DFT results

According to HSE06, MgHfRh4Zn2 intermetallic in P4/mmm has a calculated band gap of 0.00 eV.

According to rev-vdW-DF2, Lu4Se3S3 in Pmc21 (remark: doubtful: it includes the strain energy of another functional's geometry) has a ΔEf of -1.94 eV per atom.

At the PET-OMAD-S (machine-learned potential) level, double perovskite MgLa2GeO6 (remark: without LO-TO splitting) shows a highest-frequency Γ mode without LO–TO splitting of 682 cm^-1.

According to SOGGA11, the calcium titanium oxide CaTi2O4 in Cmcm has a calculated band gap of 0.00 eV.

According to v2-sregTM, Pd2AuSn intermetallic in Fm-3m has an electronic density of states near the Fermi level (within about 0.2 eV) of 0.386 states/eV per atom and a mean magnitude of the group velocity on the Fermi surface of 9.483 10⁵ m/s.

According to MACE-MPA-0 (machine-learned potential), Ta2TiMoP4 in Pmm2 has an average volume per atom of 14.9 Å^3/atom.

According to r²SCAN+SOC, Pb4S3Se in Pmmm has an average volume per atom of 27.2 Å^3/atom.

According to PBEsol, the cesium magnesium bromide Cs2MgBr4 in I4/mmm has a ΔEf of -1.83 eV per atom.

At the r2SCAN level, HfZrRu2Bi2 intermetallic in P-4m2 shows an average volume per atom of 22.0 Å^3/atom.

According to PBEsol, MgAuIn in F-43m has a θD from elastic constants of 192.2 K.

According to PBEsol, CaAs2N4 in Cc has an average volume per atom of 13.7 Å^3/atom.

According to r²SCAN+D3(BJ), calcium chloride in R-3m (remark: without LO-TO splitting) has a highest-frequency Γ mode without LO–TO splitting of 236 cm^-1.

At the PBEsol level, Ba3Ca intermetallic in Cmmm shows an electronic density of states near the Fermi level (within about 0.2 eV) of 1.229 states/eV per atom, a direction-averaged Drude plasma frequency of 2.314 eV and a direction-averaged resistivity scaling figure of merit (ρ0λ) of 30.31 10⁻¹⁶ Ω m².

At the PBEsol level, CaPN in P21/m shows a frequency of the lowest Γ-point optical mode (negative values denote imaginary frequencies) of 115.2 cm^-1.

According to LDA, B19 MoPt has an electronic density of states near the Fermi level (within about 0.2 eV) of 0.737 states/eV per atom and a mean magnitude of the group velocity on the Fermi surface of 3.695 10⁵ m/s.

According to DSH, In4GaP4As in I-4m2 (at 2 GPa) has a calculated band gap of 1.49 eV.

At the PBEsol level, phosphorus trioxide in Fdd2 (remark: doubtful) shows an average volume per atom of 18.0 Å^3/atom. In the lab, P2O3 (P21/m) shows a volume of 16.60 Å³/atom (diffraction).

At the r2SCAN level, the cobalt platinum silicide CoPtSi2 in Pmn21 shows an electron-phonon coupling constant λ of 0.260 and an electron mean free path λ (300 K) of 10.22 nm.

At the mBEEF level, Ti2WCu6 in P6/mmm shows a ΔEf of -0.01 eV per atom.

According to LDA, tungsten ditelluride in R3m ((0001) biaxial strain, ε = +3%) has an E_strained − E_unstrained of 20.73 meV atom⁻¹ and a mean in-plane stress (negative in compression) of 4.470 GPa.

According to HSE06, cadmium selenide in R3m has a lattice parameter a of 7.528 Å, a b lattice parameter of 4.347 Å, a lattice constant c of 10.93 Å, a theoretical density of 5.479 g/cc, a mean distance to the closest neighbouring atom of 2.660 Å and an average distance from Se to its 4 nearest neighbors of 2.661 Å. In experiments on CdSe (cadmoselite, wurtzite type, P63mc), the density is 5.66 g/cm³ (X-ray density).

According to r2SCAN, W2Ta intermetallic in Cmcm has an electronic density of states near the Fermi level (within about 0.2 eV) of 0.409 states/eV per atom.

According to SevenNet-0 (machine-learned potential), CrAl4 intermetallic in Im-3m has an average volume per atom of 17.9 Å^3/atom.

According to HSE06, the scandium indium aluminum nitride Sc3In2Al2N7 in R-3m has a frequency of the lowest Γ-point optical mode (negative values denote imaginary frequencies) of 77.04 cm^-1.

At the LDA level, Ag2HgPbTe4 in I-42m shows a ΔEf of -0.05 eV per atom.

According to r2SCAN, Sn2GeSiO8 in Cmmm has a B0 of 244 GPa.

At the PET-OMAD-S (machine-learned potential) level, aluminum monoxycarbide in P-4m2 shows a frequency of the lowest Γ-point optical mode (negative values denote imaginary frequencies) of 308.0 cm^-1.

At the HSEsol level, MgYZn2Ga intermetallic in I-4m2 shows an electronic density of states near the Fermi level (within about 0.2 eV) of 0.385 states/eV per atom.

At the PET-MAD-S 1.6 (machine-learned potential) level, CdRhPdZn intermetallic in F-43m shows a ΔEf of -0.39 eV per atom.

At the PET-OMAD-S (machine-learned potential) level, TiNbVBi intermetallic in I4/mmm ((100) biaxial strain, ε = +1%) shows a frequency of the lowest Γ-point optical mode (negative values denote imaginary frequencies) of 57.76 cm^-1.

According to PBEsol, Sr3CdC4N8 in R-3m has an ε∞ (isotropic average) of 3.569, a polarization-averaged long-wavelength refractive index of 1.889 and an optical birefringence (extraordinary minus ordinary) of 0.496.

According to PBEsol, PtAl6 in C2/m has a B0 of 105 GPa.